DFT results

ordered AsTe0.5Se2.5 (Cmcm) / r²SCAN+D4 / theoretical band gap: 0.19 eV
Ti2SiN (P63/mmc) / r²SCAN / theoretical band gap: 0.00 eV
In10CdS16 (P-4m2), nonmagnetic calculation / r²SCAN / theoretical band gap: 0.87 eV
LaTiNbO6 (P312) / HSE06 / theoretical band gap: 5.04 eV
Sm2Ge2O7 (C2/m) / HSE06 (remark: 4f levels left out) / theoretical band gap: 5.77 eV
Heusler SnTiCo2 / r²SCAN / theoretical band gap: 0.00 eV
ordered InAs0.25P0.75 (Amm2) / HSE06 / theoretical band gap: 1.10 eV
BaSi4O9 (P-6c2) / an optimally tuned hybrid with spin-orbit coupling / theoretical band gap: 8.04 eV
Ga2BaSiS6 (P1) / DD-r²SCANH with spin-orbit coupling / theoretical band gap: 4.32 eV; vs experiment: Ga2BaSiS6 (alloy, R3): band gap 3.75 eV
Bi3LaTe6 (R3m) / r²SCAN+rVV10 (remark: without spin-orbit coupling) / theoretical band gap: 0.80 eV
InSiO3 (P-31m) / evGW0 / theoretical band gap: 4.46 eV
Al2BaO4 (P63) / HSE06 / theoretical band gap: 5.77 eV
ScAg5F8 (C2) / HSE06 / theoretical band gap: 2.80 eV
Sn5Se7 (P21/m) / HSE06 / theoretical band gap: 0.73 eV
Li3LuP2 (P-3m1) / r²SCAN / theoretical band gap: 0.52 eV
Mo4Lu2O15 (P21/c) / HSE06 / theoretical band gap: 4.93 eV
YSnGe (Cmcm) / r²SCAN+rVV10 / theoretical band gap: 0.00 eV
S4N2 (P42nm) / HSE06 / theoretical band gap: 2.30 eV
scheelite-type BaMoO4 (I41/a) / r²SCANh / theoretical band gap: 5.44 eV; vs experiment: optical gap 4.5 eV (scheelite, powder, ball-milled 5 h at 500 rpm, crystallite size 24 nm, UV-Vis absorption)
Y4C2Cl5 (C2/m), no spin / r²SCAN / theoretical band gap: 0.00 eV
ZnOHCl (P63mc) / HSE06+D3 / theoretical band gap: 4.45 eV
sodalite-type Al6Cd4O12Te / DD-r²SCANH with spin-orbit coupling / theoretical band gap: 5.06 eV
SbF3 (Ama2) / optB86b-vdW / theoretical band gap: 4.59 eV; vs experiment: optical gap 4.3 eV (UV-vis-NIR absorption edge)
Li8GeO6 (P63cm) / HSE06 / theoretical band gap: 5.50 eV